{"compound": "GaTaO4", "space_group": "Pnc2", "system": "neutral Ga-on-Ta antisite, 24-atom cell", "method": "r2SCAN", "calculated largest eigenvalue gap in the neighborhood of the Fermi level [eV]": 3.343, "calculated E_gap (HOMO-LUMO) [eV]": 0.475, "experimental value": "undoped GaTaO4 (P2/c): band gap 4.61 eV (powder, diffuse reflectance)"}
{"compound": "LaScPd2 (110)", "space_group": "No. 123", "system": "7.2 Å film", "method": "PBEsol", "work function [eV]": 3.1}
{"compound": "SrCuInS3", "space_group": "No. 63", "method": "PET-OMat-S (machine-learned potential)", "heat of formation [eV per atom]": -1.0}
{"compound": "double perovskite LiLa2SbO6 (010)", "system": "8.6 Å film", "method": "HSE06", "calculated E_gap [eV]": 4.0}
{"compound": "MgLa2Ni4Sb3", "space_group": "No. 115", "system": "neutral Mg-on-Sb antisite defect (5-fold site), 30-atom cell, from the pure elements", "method": "PBEsol", "formation energy [eV]": 2.2}
{"compound": "ordered Cd0.2Hg0.6Zn0.2Te", "space_group": "No. 8", "system": "neutral vacant Te site (site 4 of 5), 30-atom cell", "method": "ωB97X", "calculated largest eigenvalue gap in the neighborhood of the Fermi level [eV]": 4.557, "calculated E_gap (HOMO-LUMO) [eV]": 4.557}
{"compound": "CsK2I3", "space_group": "I4/mmm", "method": "r2SCAN", "elastic modulus C44 [GPa]": 2.97, "Poisson's ratio (Voigt–Reuss–Hill average)": 0.289, "isotropic aggregate V_P [km s⁻¹]": 2.353, "shear sound speed (polycrystalline) [km s⁻¹]": 1.282, "Debye temperature from elastic wave velocities [K]": 115.4}
{"compound": "Sr2Ir2CuSi3", "space_group": "No. 38", "method": "HSE06", "calculated E_gap [eV]": 0.0}
{"compound": "potassium tribromide (KBr3)", "space_group": "No. 166", "system": "Cl atom occupying a Br lattice site (2-fold site), 1 in 24", "method": "MACE-MPA-0 (machine-learned potential)", "substitution energy [eV]": 0.2}
{"compound": "SrRh4Si3", "space_group": "P4/mmm", "system": "neutral Rh vacancy, 32-atom cell, from the pure elements", "method": "SevenNet-l3i5 (machine-learned potential)", "formation energy [eV]": 2.2}
{"compound": "CaZrO3", "system": "(010) film, about 10 Å thick (on the ordered crystal's own axes), with Zn for the outermost Ca", "method": "HSE06", "calculated smallest valence-to-conduction band gap at the same k-point [eV]": 3.881}
{"compound": "TaNbSn", "space_group": "I4mm", "system": "(110) surface, 12.4 Å film", "method": "PET-MAD-S 1.6 (machine-learned potential)", "surface energy σ [J m⁻²]": 1.8}
{"compound": "La3Rh2In3", "space_group": "No. 12", "method": "PET-OMAD-S (machine-learned potential)", "remark": "without LO-TO splitting", "highest Γ-point phonon frequency [cm-1]": 196}
{"compound": "LiTiCo4Si2", "space_group": "No. 123", "method": "PBEsol", "net spin moment [μ_B/atom]": 0.1}
{"compound": "ordered BaMg0.5Zn1.5Si2", "space_group": "No. 115", "system": "In atom occupying a Zn lattice site (4-fold site), 1 in 12", "method": "SG4", "remark": "doubtful: it includes the strain energy of another functional's geometry", "substitution energy [eV]": -0.2}
{"compound": "Co2PtNiCu4 (11-20)", "space_group": "No. 156", "system": "3.8 Å film", "method": "HSE06", "net spin moment [μ_B/atom]": 0.7}
{"compound": "Pd14CuBi", "space_group": "No. 38", "system": "neutral vacant Pd site (site 4 of 7), 32-atom cell, from the pure elements", "method": "PET-OMat-S (machine-learned potential)", "formation energy [eV]": 1.3}
{"compound": "La2Mn5B4", "space_group": "No. 69", "method": "PBEsol", "net spin moment [μ_B/atom]": 0.8}
{"compound": "CaAu4Ag2", "space_group": "No. 139", "system": "neutral Ag self-interstitial, 28-atom cell, from the pure elements", "method": "PET-MAD-S 1.6 (machine-learned potential)", "formation energy [eV]": 2.1}
{"compound": "ordered Sn0.3125Ge0.6875", "space_group": "No. 115", "system": "neutral vacant Sn site (site 3 of 3), 32-atom cell, Sn-rich", "method": "HSE06", "remark": "doubtful: it includes the strain energy of another functional's geometry", "formation energy [eV]": 2.1}
{"compound": "KEuSiS4", "space_group": "No. 11", "system": "Ga atom occupying a Si lattice site, 1 in 4", "method": "PBEsol", "a [angstrom]": 6.810, "cell length b [angstrom]": 5.809, "lattice constant c [angstrom]": 8.969, "mean dopant-site bond length (CN = 4) [angstrom]": 2.254, "relative variation of the volume per atom [%]": 1.259}
{"compound": "ordered Mg0.5Zn0.5S0.25Se0.25Te0.5", "space_group": "No. 81", "method": "MACE-MPA-0+D3(BJ) (machine-learned potential)", "heat of formation [eV per atom]": -0.8}
{"compound": "ordered HfS1.25Se0.25Te0.5", "space_group": "No. 6", "method": "HSE06+D3", "calculated E_gap [eV]": 0.5}
{"compound": "PdPtSn2S8", "space_group": "P-1", "method": "LDA", "remark": "doubtful: it includes the strain energy of another functional's geometry", "ΔH_mix relative to PdSnS4 (C2/m) and PtSnS4 (C2/m) [meV per atom]": 0.193}